First-principles data

With DFT (r2SCAN), we obtain for La4S2TeSeH4 in C2/m (+2.4% equibiaxial strain in (001)) a volume of 20.5 Å³ per atom.
With DFT (PBEsol), we obtain for TiTaMo2 in Fm-3m a volume of 15.8 Å³ per atom.
Calculations on ordered In0.5Al0.25Ga0.25S in Cm with DFT (r2SCAN) yield a volume of 24.0 Å³ per atom.
With r2SCAN+SOC, we obtain for Al4P3Bi in R3m a volume of 22.9 Å³ per atom.
Calculations on Si5C in I-4m2 (P = 5 GPa) with mBEEF yield a volume of 15.7 Å³ per atom.
Calculations on Ti3Te2 in I4/mmm with HSE06+D3(BJ) yield a volume of 19.6 Å³ per atom.
Calculations on CH4 in C2/c (at 8 GPa) with rVV10 yield a volume of 5.7 Å³ per atom.
With hybrid DFT (HSE06), we obtain for Be5STe4 in R3m (-1% biaxial strain in the (10-10) plane) a volume of 20.4 Å³ per atom.
With DFT (PBEsol), we obtain for Ge2SnS2Te in P3m1 a volume of 23.0 Å³ per atom.
With MACE-MPA-0 (machine-learned potential), we obtain for Ir2RhAl3 in Cmmm a volume of 13.6 Å³ per atom.
With SevenNet-0 (machine-learned potential), we obtain for IrCu2Al in F-43m a volume of 13.1 Å³ per atom.
With DFT (PBEsol), we obtain for tantalum tetratelluride (TaTe4) in P4/mcc a volume of 28.8 Å³ per atom. As measured, TaTe4 (P4cc) has a volume of 28.89 Å³/atom (diffraction).